First-principles data

Ga15RuSi16O48 [Cm], (11-1) surface
functional: r2SCAN meta-GGA
surface energy σ: 1.18 J m⁻²

hexagonal TaRu7 [P-6m2, no. 187], Be at an interstitial site
functional: r2SCAN meta-GGA
binding energy of a single interstitial Be atom: -1.47 eV
effective volume of one added beryllium atom: 9.2 Å³
M_tot(host cell + one Be atom) − M_tot(host cell): 0.00 Bohr magnetons

tetragonal FeCu [P4/mmm, no. 123]
functional: r2SCAN meta-GGA
heat of formation: 0.13 eV atom⁻¹
observed: FeCu (alloy, Fm-3m): formation enthalpy = 25.99 kJ/mol (DSC heat of decomposition into Fe and Cu)

praseodymium indate perovskite
functional: r2SCAN+rVV10
ρ: 7.34 g/cm³
formation energy with respect to competing phases: -38 meV atom⁻¹

GdMgPt [P-62m], (11-21) surface
functional: r2SCAN meta-GGA
surface energy σ: 1.09 J m⁻²

DyP [Fm-3m]
functional: DFT (PBEsol)
bulk elastic modulus: 94 GPa

rhombohedral PrTh [R-3m, no. 166], (01-12) slab
functional: r2SCAN meta-GGA
surface energy σ: 1.00 J m⁻²

orthorhombic GdMg2Ru [Cmcm, no. 63]
functional: r2SCAN meta-GGA
maximum local magnetic moment: 7.13 Bohr magnetons
saturation magnetization: 0.99 T
magnitude of the spin polarisation of the Fermi-level density of states: 9 %
energy by which FM order is favored over the best competing order: 4 meV per magnetic atom

orthorhombic Ba2Sn [Pnma, no. 62]
functional: r2SCAN meta-GGA
heat of formation: -0.77 eV atom⁻¹

tetragonal Hf4NiGa [P4/mcc, no. 124], (101) slab
functional: r2SCAN meta-GGA
work function Φ: 3.74 eV

rhombohedral ScCu17Ag [R3m, no. 160]
functional: r2SCAN meta-GGA
heat of formation: 0.03 eV atom⁻¹

Zn3TeSe2 [Cc]
functional: G0W0 with spin-orbit coupling
calculated E_gap: 2.39 eV